How well do first-principles methods describe NaC6H3O5N2·H2O (C2)?

Volume
- calculated, r2SCAN+rVV10: 9.71 Å³/atom
- experiment: 10.05 Å³/atom (203 K, diffraction)